## Na5LuW4O16 (No. 88)
r2SCAN results
atomic volume: 13.9 A^3/atom
measured: volume 14.07 Å³/atom (300 K, diffraction)

## CaMn5Cl12 (C2/m)
r²SCAN+U+rVV10 results
atomic volume: 23.6 A^3/atom

## NpSi2 (I41/amd)
r2SCAN results
atomic volume: 19.0 A^3/atom

## Tl5Pu3O12 (No. 189)
r²SCAN+U results
atomic volume: 18.4 A^3/atom

## Gd3BS6 (No. 36)
r2SCAN results
atomic volume: 22.1 A^3/atom

## CsK2Na3Br6 (No. 12)
r²SCAN+rVV10 results
atomic volume: 32.0 A^3/atom

## Ba5Pt2Sn (I4/mcm)
r2SCAN results
atomic volume: 37.0 A^3/atom

## BaRe2O8·H2O (No. 2)
r2SCAN results
atomic volume: 15.0 A^3/atom
measured: volume 15.02 Å³/atom (292 K, diffraction)

## Y2RuIrGa4 (No. 38)
r2SCAN results
atomic volume: 18.2 A^3/atom

## NiPtTeO6 (No. 102)
r²SCAN+U results
atomic volume: 10.8 A^3/atom

## Sr(BF4)3 (No. 176)
r2SCAN results
atomic volume: 13.8 A^3/atom

## C32H36N2 (No. 2)
r²SCAN+rVV10 results
atomic volume: 8.4 A^3/atom

## NbMnNi2 (No. 123)
r2SCAN results
atomic volume: 12.6 A^3/atom

## V4C2AsP (P-6m2)
r2SCAN results
atomic volume: 11.4 A^3/atom

## Au5ZnAl2 (No. 15)
r2SCAN results
atomic volume: 17.6 A^3/atom

## SrTiRh (No. 129)
r2SCAN results
atomic volume: 26.4 A^3/atom

## RhPt3In2 (Pmc21)
r2SCAN results
atomic volume: 16.4 A^3/atom

## Rh8Pd (I4/mmm)
r2SCAN results
atomic volume: 13.8 A^3/atom

## KFeAlF6 (No. 15)
r²SCAN+U results
atomic volume: 14.8 A^3/atom

## PdPt3Si4 (No. 6)
r2SCAN results
atomic volume: 15.0 A^3/atom

## LaMgCuSi2 (No. 119)
r2SCAN results
atomic volume: 19.1 A^3/atom

## Nb3V4Fe2 (No. 2)
r2SCAN results
atomic volume: 14.5 A^3/atom

## ordered Rb0.5K1.5AgAs (No. 6)
r²SCAN+rVV10 results
atomic volume: 29.8 A^3/atom

## YZrIn2 (No. 123)
r2SCAN results
atomic volume: 23.9 A^3/atom

## CeYCu2O2Te2 (No. 99)
r2SCAN results
atomic volume: 19.3 A^3/atom

## CuFeCr2O7 (P1)
r²SCAN+U results
atomic volume: 11.7 A^3/atom

## SnTaV3O12 (No. 161)
r2SCAN results
atomic volume: 16.9 A^3/atom

## Ti4Co2Ga5 (No. 10)
r2SCAN results
atomic volume: 14.8 A^3/atom

## RbCaTmBr6 (No. 163)
r²SCAN+rVV10 results
atomic volume: 36.8 A^3/atom

## RbLiZnTe2 (I-4m2)
r²SCAN+rVV10 results
atomic volume: 29.1 A^3/atom

## LaNpCl6 (No. 174)
r²SCAN+U results
atomic volume: 26.5 A^3/atom

## K6FeCl8 (No. 71)
r²SCAN+U+rVV10 results
atomic volume: 30.8 A^3/atom